w-indium nitride, sheared by +1.5% between the [1-100] and [0001] axes by r2SCAN -> strain energy per atom 0.552 meV atom⁻¹, shear stress component 0.757 GPa
Ni5Al3 (Cmmm, No. 65), +2% biaxial strain parallel to (100) by optB88-vdW -> volume per atom 11.9 Å3/atom
NiCo3Si4 (R3, No. 146) by r2SCAN -> c33 407.9 GPa, c44 110.6 GPa, Poisson's ratio (Voigt–Reuss–Hill average) 0.285, polycrystalline P-wave velocity 7.665 km s⁻¹, S-wave velocity of the polycrystalline material 4.200 km s⁻¹, Debye characteristic temperature from elastic data 634.0 K
NiCuIn4 (I422, No. 97) by PBEsol -> room-temperature resistivity 9.7 micro-ohm cm
Mg2CdHgZnSe5 (Cm, No. 8) by PBEsol (remark: without LO-TO splitting) -> highest-frequency Γ mode without LO–TO splitting 293 cm⁻¹
NbAl (Cmcm, No. 63) by HSEsol -> volume per atom 16.4 Å3/atom
Mg2PtPd (P4/mmm, No. 123) by HSE06 (remark: doubtful: it includes the strain energy of another functional's geometry) -> ΔHf -0.94 eV/atom
CaNiSi2 (P6_3/mmc, No. 194) by HSE06 (remark: doubtful: it includes the strain energy of another functional's geometry) -> ΔHf -0.57 eV/atom
Ti4Ni4In2BiSb (I-4, No. 82) by HSEsol -> volume per atom 16.8 Å3/atom
Mo4Si2CN (P-3m1, No. 164) by r2SCAN -> ΔHf -0.12 eV/atom
K2Mg2SbBi (P4mm, No. 99) by RS-DDH -> calculated band gap Eg 1.44 eV
TlCdRhBr6 (P312, No. 149) by PBEsol -> Debye characteristic temperature from elastic data 122.7 K
HfMn2O6 (P-31m, No. 162) by HSE06 (remark: not the ground state; doubtful) -> average electron effective mass 0.83 m0
thortveitite-type In2Ge2O7 (C2/m) by r2SCAN -> volume per atom 13.0 Å3/atom; vs experiment: volume 12.54 Å³/atom (diffraction)
RbYIn2F6 (R3, No. 146), under an applied pressure of 1.5 GPa by DD-RSH-CAM -> calculated band gap Eg 5.43 eV
PdIr7Si4 (I-42m, No. 121) by WC -> mean density of states in a window of roughly ±0.4 eV centred on EF 0.689 states/eV per atom
TiMnTe4 (P-3m1, No. 164), sheared by +2.25% between the [11-20] and [0001] axes by r²SCAN+rVV10 -> mean nearest-neighbour (NN) spacing 2.729 angstrom, distance from titanium to the closest atom in its first coordination shell 2.771 angstrom, longest Ti bond length in the first coordination shell 2.776 angstrom
NaY2AgSe4 (P2/m, No. 10), -3% [010] uniaxial strain, lateral dimensions fixed by HSE06 -> calculated band gap Eg 2.25 eV
InGa2P2As (I-4m2, No. 119), under an applied pressure of 1 GPa by HSE12 -> calculated band gap Eg 1.96 eV
Mo (Im-3m) by PBEsol -> mean density of states in a window of roughly ±0.2 eV centred on EF 0.626 states/eV per atom, mean Fermi velocity ⟨vF⟩ 7.946 10⁵ m/s, direction-averaged Drude plasma frequency 8.808 eV, orientation-averaged ρλ product 5.900 10⁻¹⁶ Ω m²; vs experiment: plasma energy 7.2 eV (295 K, Drude fit); Mo (Im-3m): product of resistivity and mean free path 6.2 10⁻¹⁶ Ω m² (film, 295 K, by Fuchs' model, Fuchs-Sondheimer fit of resistivity against thickness)
Sc6Al2O (Fm-3m, No. 225) by TM -> volume per atom 19.0 Å3/atom
Nb3Au2 (I4/mmm), +1.2% biaxial strain in the (001) plane by HSE06 -> volume per atom 17.8 Å3/atom; vs experiment: unstrained Nb3Au2 (I4/mmm): volume 17.34 Å³/atom (diffraction)
SnMoS2Te2 (P-6m2, No. 187) by rVV10 -> volume per atom 24.7 Å3/atom
HfWRuC (P-6m2) by SevenNet-l3i5 (machine-learned potential) -> lowest zone-center optical phonon frequency (negative if imaginary) 45.38 cm⁻¹